Computed values

cubic CsPbBr3(100) covered by cubic ScPt3(100) by r²SCAN+rVV10 → minimum distance across the interface d_min 2.67 Å, interfacial dipole energy -0.180 eV
ZnS(110)/NiGe interface by r2SCAN → areal energy density of the interface 1.38 J/m²
PtSTe/MoSTe vdW heterojunction by r²SCAN+rVV10 with HSE06 band edges (remark: this method failed a lab check: barrier for holes) → VBM of MoSTe relative to PtSTe 0.118 eV
cubic La(111) covered by rhombohedral Y2C(0001) by r²SCAN+rVV10 → work per unit area to separate the interface into two free surfaces 1.79 J/m², minimum distance across the interface d_min 3.97 Å, contact potential difference V_CPD 0.547 eV
Fd-3m Si(110) on Cc Cu2GeS3(010) by r²SCAN+rVV10 with HSE06 band edges → VBM of Si relative to Cu2GeS3 0.249 eV, CBM of Si relative to Cu2GeS3 0.135 eV
cubic SrO(100) covered by hexagonal Zn(0001) by r²SCAN+rVV10 → minimum distance across the interface d_min 2.03 Å, interfacial dipole energy 2.10 eV
junction between Al0.125Ga0.875As0.5625Sb0.4375 and InxGa1−xAs (x = 0.4375), (001) orientation, at the in-plane lattice constant of InP by HSE06 with spin–orbit coupling → CBM of In0.4375Ga0.5625As relative to Al0.125Ga0.875As0.5625Sb0.4375 -0.490 eV, VBM of Al0.125Ga0.875As0.5625Sb0.4375 relative to In0.4375Ga0.5625As 0.274 eV, computed E_g(Al0.125Ga0.875As0.5625Sb0.4375) 0.843 eV, computed E_g(In0.4375Ga0.5625As) 0.627 eV
cubic GaP(110) covered by tetragonal SnO(001), coincidence cell 2 by r²SCAN+rVV10 → work per unit area to separate the interface into two free surfaces 0.521 J/m², minimum distance across the interface d_min 2.73 Å, interfacial dipole energy -0.851 eV
cubic Xe(100) deposited on pyrite-type RuSe2(100) by r²SCAN+rVV10 with HSE06 band edges → VBM of Xe relative to RuSe2 -3.04 eV, CBM of Xe relative to RuSe2 2.71 eV
cubic AlP(110) covered by rhombohedral Sr3P2O8(0001) by r²SCAN+rVV10 → work per unit area to separate the interface into two free surfaces 0.277 J/m², minimum distance across the interface d_min 3.21 Å, interfacial dipole energy -0.514 eV
Ge0.90625Sn0.09375/Si0.96875Sn0.03125 on Si0.71875Ge0.28125(001) by HSE06 with spin–orbit coupling → CBM of Si0.96875Sn0.03125 relative to Ge0.90625Sn0.09375 -0.435 eV, VBM of Ge0.90625Sn0.09375 relative to Si0.96875Sn0.03125 1.07 eV, computed E_g(Ge0.90625Sn0.09375) 0.329 eV, computed E_g(Si0.96875Sn0.03125) 0.963 eV
cubic ErSb(100) covered by hexagonal NbSe2(0001) by r²SCAN+rVV10 → work per unit area to separate the interface into two free surfaces 0.736 J/m², minimum distance across the interface d_min 2.93 Å, contact potential difference V_CPD 1.64 eV
junction between β-(AlxGa1−x)2O3 (x = 0.125) and β-Al1.25In0.5Ga0.25O3, (−201) orientation, at the in-plane lattice constant of β-Al0.25Ga1.75O3 by a dielectric-dependent hybrid with spin–orbit coupling (remark: this method failed a lab check: barrier for holes) → VBM of β-Al0.25Ga1.75O3 relative to β-Al1.25In0.5Ga0.25O3 -0.144 eV
ferroelectric orthorhombic HfO2(100) deposited on monoclinic ScTaO4(010) by r²SCAN+rVV10 with HSE06 band edges → VBM of HfO2 relative to ScTaO4 0.134 eV, CBM of HfO2 relative to ScTaO4 0.382 eV
Ge/Si on Ge(110) by HSE06 with spin–orbit coupling → CBM of Si relative to Ge -0.447 eV, VBM of Ge relative to Si 0.576 eV, computed E_g(Ge) 0.716 eV, computed E_g(Si) 0.845 eV; vs experimental value: the interface of Si with Ge: conduction band offset 0.05 eV (in size, (001) face, Ge deposited by CVD on (001) Si, probably not pseudomorphic, reverse-bias capacitance), valence band offset 0.2 eV (Ge's edge is the higher, (111) face, probably less accurate; Ge vacuum-deposited on cleaved Si(111) 2x1, UPS)
monoclinic AlGa3N4(010) [wurtzite (11-20)] covered by cubic RhSi(100) by r²SCAN+rVV10 (remark: this method failed a lab check: work of separation) → work per unit area to separate the interface into two free surfaces 1.87 J/m²
Pd on BeTe(110) by r2SCAN → areal energy density of the interface -0.473 J/m²
trigonal PtSe2(0001) on a trigonal Se(10-10) substrate by r²SCAN+rVV10 with HSE06 band edges (remark: this method failed a lab check: a barrier's change between two metals on one substrate) → E_c − E_F at the interface 0.949 eV, E_F − E_v at the interface 0.626 eV
I4/mmm Ba3In2O6(001) on Pbca PdSe2(001) by r²SCAN+rVV10 → work per unit area to separate the interface into two free surfaces 0.464 J/m², minimum distance across the interface d_min 2.71 Å, interfacial dipole energy -0.967 eV
O4Y2 (P3121) by DD-r²SCANH with spin-orbit coupling → minimum direct energy gap less the fundamental gap with the dielectric-dependent hybrid DD-r²SCANH 0.18 eV
R-3c Ni3C(01-12) on P42/mnm GeO2(100) by r²SCAN+rVV10 → minimum distance across the interface d_min 1.86 Å, interfacial dipole energy -1.03 eV
cubic SrTiO3(100) covered by tetragonal BiOI(001) by r²SCAN+rVV10 → work per unit area to separate the interface into two free surfaces 0.396 J/m², minimum distance across the interface d_min 3.18 Å, interfacial dipole energy -0.795 eV
AlOZr3 (Pm-3m) by r2SCAN → V/N 17.5 Å³ per atom
tetragonal BaTiO3(100) covered by cubic NaCl(100), coincidence cell 2 by r²SCAN+rVV10 → work per unit area to separate the interface into two free surfaces 0.410 J/m², minimum distance across the interface d_min 2.48 Å, interfacial dipole energy -0.314 eV
R-3m B(01-12) on P63mc ZnO(10-10) by r²SCAN+rVV10 with HSE06 band edges → VBM of B relative to ZnO 2.32 eV, CBM of B relative to ZnO 1.85 eV
rock-salt MgO(100) deposited on hexagonal SrAgP(10-14), coincidence cell 2 by r²SCAN+rVV10 with HSE06 band edges → VBM of MgO relative to SrAgP -4.06 eV, CBM of MgO relative to SrAgP 1.69 eV
Al2NSc6 (Fm-3m) by r2SCAN → K_0 83 GPa
trigonal Si3N4(10-10) covered by cubic GaP(110) by r²SCAN+rVV10 → work per unit area to separate the interface into two free surfaces 1.47 J/m², minimum distance across the interface d_min 2.00 Å, interfacial dipole energy 1.07 eV
TaW4 (C2/m) by r2SCAN → density 18.75 g/cc, formation energy ΔE_cp relative to the most competing phases 17 meV atom⁻¹, E_coh per atom 8.03 eV atom⁻¹, density of states at the Fermi energy 0.35 per eV per atom
D022 titanium trialuminide (I4/mmm) by r2SCAN → K_0 116 GPa; vs experimental value: bulk modulus 97 GPa (ultrasonic pulse echo)
tetragonal TeO2(101) covered by cubic BaZrO3(100) by r²SCAN+rVV10 → work per unit area to separate the interface into two free surfaces 1.22 J/m², minimum distance across the interface d_min 2.03 Å, interfacial dipole energy -0.482 eV
P-62m Pd2Si(10-10) on C2/m HgCdO2(100) by r²SCAN+rVV10 with HSE06 band edges (remark: this method failed a lab check: a barrier's change between two metals on one substrate) → E_c − E_F at the interface 0.375 eV, E_F − E_v at the interface 1.48 eV